Calculated properties

Task: estimate the DFT (PBEsol) result for GaBAs2 in P-4m2, #115.
Answer: hole effective mass (harmonic mean over directions) 0.159 m₀

Q: What does DFT (PBEsol) give for TiNiSi4 in P2/c, #13 (under an applied pressure of 2.5 GPa)?
A: The longest center-to-vertex distance in the Ti coordination polyhedron is 2.656 Å and the relative change in volume ΔV/V0 is -1.999 %.

Task: estimate the DFT (PBEsol) result for PdTe2 in Pa-3, #205.
Answer: crystal density 8.377 g/cm^3, mean NN distance 2.723 Å, lattice parameter a 6.594 Å and average distance from the Te site to its 4 nearest neighbors 2.790 Å
Experimentally, PdTe2 (Cd(OH)2 (C6) type, P-3m1) has a density of 8.3 g/cm³ (single crystal, X-ray density).

Task: estimate the PET-OMat-S (machine-learned potential) result for B3AlN2P2 in P3m1.
Answer: atomic volume 10.2 Å³ per atom

Task: estimate the PW91 result for VO2 in Fm-3m, #225.
Answer: density of states within about 0.2 eV of the Fermi energy 0.621 states/eV per atom, Fermi velocity averaged over the Fermi surface 1.520 10⁵ m/s, electron spin polarization in an energy window around EF 100 % and highest spin magnetic moment among all atomic sites 1.012 Bohr magnetons

Task: estimate the DFT (r2SCAN) result for MgCuO2 in Pmn2_1, #31 (remark: doubtful: it includes the strain energy of another functional's geometry).
Answer: ΔHf -1.64 eV atom⁻¹

Q: What does DFT (PBEsol) give for WMo3S3Se5 in P3m1 (-3.6% biaxial strain in the (0001) plane) (remark: doubtful: the gap is so narrow that the bands may be inverted)?
A: The conduction-band effective mass is 0.51 m₀.

Task: estimate the DFT (PBE) result for CrMn3Ge4 in R3, #146 (-3.6% uniaxial deformation along [0001], cell otherwise fixed).
Answer: mean NN distance 2.398 Å, shortest Cr–neighbor distance in the first coordination shell 2.372 Å and longest center-to-vertex distance in the Cr coordination polyhedron 2.880 Å

Task: estimate the PET-MAD-S 1.6 (machine-learned potential) result for InGa4Al3Sb8 in R3m, #160.
Answer: bulk modulus B 48 GPa

Q: What does DFT (PBE) give for Ni2GeSi in Pmc21 (+1% biaxial strain in the (010) plane)?
A: The lattice parameter a is 3.444 Å, the b is 5.693 Å, the unit-cell parameter c is 5.352 Å, the crystal density is 6.903 g/cm^3, the mean NN distance is 2.326 Å and the shortest Si–neighbor distance in the first coordination shell is 2.298 Å.

Task: estimate the PET-OMat-S (machine-learned potential) result for marcasite-type RuSb2 in Pnnm (-1.5% biaxial strain in the (100) plane).
Answer: atomic volume 21.4 Å³ per atom
In the lab, unstrained RuSb2 (Pnnm) shows a volume of 21.05 Å³/atom (diffraction).

Task: estimate the DFT (PBE) result for Sn3Ge5C2 in Imm2 (+1.5% biaxial strain in the (001) plane).
Answer: strain-induced change in total energy 3.381 meV atom⁻¹ and average in-plane stress (σxx + σyy)/2 (tensile > 0) 1.611 GPa

Q: What does r2SCANh give for LuSc3Ga2Al2O12 in R3, #146 (-1.2% [0001] uniaxial strain) (remark: doubtful: it includes the strain energy of another functional's geometry)?
A: The strain-induced change in total energy is -1.960 meV atom⁻¹.

Q: What does PET-MAD-S 1.6+D3(BJ) (machine-learned potential) give for LiInF4 in R-3m, #166 (remark: without LO-TO splitting)?
A: The ω_max(Γ) is 513 cm⁻¹.

Task: estimate the PET-OMAD-S+D3(BJ) (machine-learned potential) result for CaMgCl4 in C2/m, #12.
Answer: atomic volume 23.3 Å³ per atom

Task: estimate the r2SCAN+rVV10 result for orthorhombic SiSe2 (+0.75% biaxial strain parallel to (001)).
Answer: conduction-band effective mass 0.68 m₀

Task: estimate the DFT (PBE) result for GeTaCSn in Pmm2, #25.
Answer: atomic volume 20.0 Å³ per atom

Task: estimate the DFT (PBEsol) result for LaAgTi2O6 in P4/mmm, #123 (+1.2% biaxial strain parallel to (001)) (remark: doubtful).
Answer: hole effective mass (harmonic mean over directions) 1.501 m₀

Q: What does DFT (PBEsol) give for Cu2FeSnS4 in Fmm2, #42 (+1.5% [100] uniaxial strain)?
A: The theoretical bandgap energy is 0.00 eV.
Experimentally, unstrained Cu2FeSnS4 (I-42m) has a band gap of 1.5 eV.

Task: estimate the DFT (LDA) result for SnPbSeTe in P2_1/m, #11 (+1.2% biaxial strain parallel to (100)).
Answer: average in-plane stress (σxx + σyy)/2 (tensile > 0) 1.129 GPa

Q: What does DFT (LDA) give for paraelectric LiNbO3 (-3% biaxial strain parallel to (0001))?
A: The atomic volume is 9.9 Å³ per atom.
Measurements on unstrained LiNbO3 (R-3c) find a volume of 10.29 Å³/atom (diffraction).

Task: estimate the revPBE result for RuNiAl2 in P4/mmm, #123 (under an applied pressure of 6 GPa).
Answer: atomic volume 12.7 Å³ per atom

Task: estimate the DFT (PBEsol) result for ZrTa2Mo3C6 in P2/m (+1.6% biaxial strain in the (001) plane).
Answer: lattice parameter a 5.509 Å, b 3.171 Å, unit-cell parameter c 7.583 Å, crystal density 10.19 g/cm^3, mean NN distance 2.188 Å and shortest C–neighbor distance in the first coordination shell 2.169 Å

Task: estimate the RPBE result for BaFe2HfO6 in R32, #155.
Answer: net magnetic moment μ 0.63 μ_B/atom

Q: What does DFT (PBE) give for MgCd2ZnSe4 in I-4 (-2.4% biaxial strain in the (001) plane)?
A: The atomic volume is 26.9 Å³ per atom.

Task: estimate the DFT (r2SCAN) result for C11b NbSi2 in I4/mmm, #139 (+1% biaxial strain parallel to (001)) (remark: without LO-TO splitting).
Answer: ω_max(Γ) 337 cm⁻¹

Q: What does DFT (PBEsol) give for Ga4Al2As5Sb in Pm?
A: The bulk modulus B is 65 GPa.

Q: What does DFT (PBE) give for K2CaC2O6 in R-3m, #166 (-1% biaxial strain parallel to (0001)) (remark: without LO-TO splitting)?
A: The ω_max(Γ) is 1392 cm⁻¹.
When unstrained K2CaC2O6 (R-3m) is measured, the highest zone-centre phonon is 1401 cm⁻¹ (Raman spectroscopy).

Task: estimate the PBE+U result for Li2BiCoO4 in Cm.
Answer: atomic volume 11.2 Å³ per atom

Q: What does DFT (PBEsol) give for Li2SrTa2Se7 in I4/mmm, #139?
A: The density of states within about 0.4 eV of the Fermi energy is 0.256 states/eV per atom.

Task: estimate the PET-MAD-S 1.6 (machine-learned potential) result for In2GaNSb2 in P3m1, #156.
Answer: atomic volume 25.9 Å³ per atom

Task: estimate the WC result for Zr3TiN4 in I4/mmm (remark: doubtful: it includes the strain energy of another functional's geometry).
Answer: ΔE vs. P4/mmm order 3.027 meV atom⁻¹